Calculated properties

Formula, Symmetry, Case, measured, Theory, Remark, Result
AlWTiHf2N5, Imm2, -, -, PBEsol+DMFT, -, theoretical VBM–CBM gap 0.00 eV
hexagonal Mn3Ge, P63/mmc, +1.5% uniaxial strain along [0001], "unstrained Mn3Ge (D0_22, I4/mmm): saturation moment per atom = 0.23 μB (298 K, composition Mn3.4Ge)", MS-PBEl, -, net magnetization 2.48 μB per atom
Cr1 Ga1, #221, uniaxial strain ε = -0.8% along [111], -, PBEsol+DMFT, -, theoretical VBM–CBM gap 0.00 eV
Mo1 Nb2 Se8 Sn1, #25, -, -, r2SCAN+D3(BJ), -, mass density 6.239 g/cc; avg. NN distance rNN 2.587 Å; cell parameter a 3.455 Å; length of lattice vector b 12.75 Å; c 6.237 Å; average of the 6 shortest interatomic distances from the Sn site 2.728 Å
Hf2 Mn1 Rh1, #123, -, -, DFT-r2SCAN, -, ΔHf -0.58 eV per atom
C1 N3 Nb1 Zr3, #123, -, -, MACE-MPA-0 (machine-learned potential), -, isotropic shear modulus μ (Hill approximation) 140.1 GPa; Young's modulus (Voigt–Reuss–Hill average) 358.4 GPa; elastic constant C11 526.7 GPa; elastic constant C12 143.1 GPa; elastic constant C13 137.7 GPa; elastic constant C33 548.9 GPa
Ba1 Ca1 Mg4 P4, #65, -, -, DFT-PBEsol, -, ΔHf -0.83 eV per atom
In2PbCl2Br2, C2/m, -2.4% biaxial strain in the (001) plane, -, TPSS, -, theoretical minimum direct band gap 1.944 eV
Ga2 Hf1 Nb2 Zr1, #129, -, -, rMS-RPBEl, -, theoretical VBM–CBM gap 0.00 eV
Cr2 Cu3 Ge1, #194, -, -, DFT-PBEsol, not the ground state, theoretical VBM–CBM gap 0.00 eV
Cu2CdSnS2Se2, C2, -, -, GW (G₀W₀@r2SCAN), -, theoretical VBM–CBM gap 0.32 eV
alpha-Zn3P2, -, uniaxial strain ε = -2.4% along [001], unstrained Zn3P2 (P42/nmc): volume = 18.59 Å³/atom (diffraction), DFT-r2SCAN, -, atomic volume 18.1 Å^3/atom